Simulation summary

Task: estimate the SCAN result for pyrite-type SiN2.
Answer: calculated smallest direct gap 6.349 eV

Q: What does vdW-DF3-opt1 give for Zr4SnPN2 [P-6m2]?
A: The density of states within about 0.2 eV of the Fermi energy is 0.349 states/eV per atom.

Q: What does r2SCAN give for Ca2Si3GeO10 [P-1]?
A: The static k value is 10.1.

Q: What does optB88-vdW give for AgIn3Sb2Te2 [#115] (under biaxial strain of +1% in the (001) plane)?
A: The energy difference ΔE with respect to the unstrained lattice is 0.938 meV/atom and the average of the two in-plane principal stresses (tension taken as positive) is 0.402 GPa.

Task: estimate the r2SCAN result for ZnCN2 [I-42d] (-1% uniaxial strain along [110]) (remark: without LO-TO splitting).
Answer: ω_max(Γ) 2111 cm⁻¹

Q: What does HSE06 give for Al3GaN2AsSb [#25]?
A: The V/N is 18.1 Å3/atom.

Q: What does PET-MAD-S 1.6 (machine-learned potential) give for Ba2Zn2PSbF2 [#99]?
A: The B0 is 51 GPa.

Q: What does r²SCAN+D3(BJ) give for ordered Ge0.5Si0.5C [#187] (at a pressure of 4.5 GPa)?
A: The lattice parameter a is 3.129 angstrom, the lattice parameter c is 6.317 angstrom, the ρ is 3.867 g/cm^3, the average nearest-neighbor distance is 1.807 angstrom, the d_min(C–first shell) is 1.807 angstrom and the longest C bond length in the first coordination shell is 1.807 angstrom.

Task: estimate the BEEF-vdW result for Pb3SnS4 [#166].
Answer: V/N 27.3 Å3/atom

Task: estimate the vdW-DF2 result for LuZnNO [#123].
Answer: calculated VBM–CBM gap 0.00 eV

Q: What does optPBE-vdW give for BSiPN4 [R3]?
A: The θD^el is 858.6 K.

Q: What does r2SCAN give for Pd2In3 [P-3m1]?
A: The lattice parameter a is 4.553 angstrom, the lattice parameter c is 5.562 angstrom, the ρ is 9.266 g/cm^3 and the average nearest-neighbor distance is 2.756 angstrom.
Experiment gives Pd2In3 (P-3m1) a = 4.537, c = 5.508 Å.

Task: estimate the r2SCAN result for Sc3Ir2Ag [#65].
Answer: e-ph coupling constant 0.247 and mean free path le of conduction electrons at room temperature 11.33 nm

Q: What does PET-OMat-S (machine-learned potential) give for CaPt3Cu2 [#191] (remark: without LO-TO splitting)?
A: The ω_max(Γ) is 261 cm⁻¹.

Q: What does PET-OMAD-S (machine-learned potential) give for ordered Mg0.8Zn0.2S0.6Se0.4 [#160]?
A: The B0 is 55 GPa.

Q: What does WC give for Ga2AlN3 [#156] (at a pressure of 5 GPa)?
A: The calculated smallest direct gap is 2.401 eV.
Experiment gives Ga2AlN3 (alloy, P63mc) a band gap of 4.09 eV (film, photoluminescence peak).

Q: What does optB86b-vdW give for InB4PAs4 [#82] (remark: doubtful: it includes the strain energy of another functional's geometry)?
A: The enthalpy of formation is 0.06 eV per atom.

Task: estimate the PBEsol result for Ga2AlPAs2 [#156].
Answer: B0 76 GPa

Task: estimate the CHGNet 0.3.0 (machine-learned potential) result for BeZn2Te3 [#156] (at a pressure of 1 GPa) (remark: without LO-TO splitting).
Answer: ω_max(Γ) 428 cm⁻¹

Q: What does HSE12 give for BaZrP2O8 [P-3m1]?
A: The calculated VBM–CBM gap is 6.31 eV.

Task: estimate the PBEsol result for Li6TePo2 [#71].
Answer: calculated VBM–CBM gap 2.06 eV

Task: estimate the PBEsol result for ordered Hf2.5Zr0.5Rh2Cu [#139].
Answer: V/N 16.8 Å3/atom

Q: What does r²SCAN+D3(BJ) give for MgAgCl3 [#148]?
A: The lowest Γ-point phonon frequency excluding acoustic modes (imaginary reported as negative) is 39.60 cm⁻¹, the relative permittivity εr (electronic contribution, averaged over directions) is 3.296, the n∞ (orientational average) is 1.815 and the refractive index difference ne − no is -0.012.

Task: estimate the GFN1-xTB (tight binding) result for PbSi7 [#156].
Answer: density of states within about 0.2 eV of the Fermi energy 0.290 states/eV per atom